hexagonal MnCoGe: theory against experiment

Lattice constant a
- expt.: 4.067 Å (neutron diffraction)
- expt.: 4.087 Å (hexagonal Ni2In-type, X-ray diffraction)
- calculated, DFT-PBE: 4.08 Å
- calculated, DFT-r2SCAN: 4.068 Å

Lattice constant c
- expt.: 5.284 Å (neutron diffraction)
- expt.: 5.316 Å (hexagonal Ni2In-type, X-ray diffraction)
- calculated, DFT-r2SCAN: 5.324 Å
- calculated, DFT-PBE: 5.124 Å

Net moment
- expt.: 0.92 μB (saturation moment per atom, Ni2In type)
- calculated, r²SCAN+SOC: 1.439 μB/atom
- calculated, DFT-PBE: 1.03 μB/atom
- calculated, DFT-PBEsol: 0.932 μB/atom
- calculated, DFT-HSE06: 1.593 μB/atom
- calculated, WC: 1.075 μB/atom
- calculated, BEEF-vdW: 1.097 μB/atom
- calculated, DFT (LDA): 0.987 μB/atom
- calculated, TM: 1.246 μB/atom
- calculated, vdW-DF-cx: 0.933 μB/atom
- calculated, PBEsol+SOC: 1.083 μB/atom
- calculated, optB86b-vdW: 1.015 μB/atom
- calculated, DFT-r2SCAN: 1.443 μB/atom
- calculated, HSE03: 1.602 μB/atom
- calculated, AM05: 1.089 μB/atom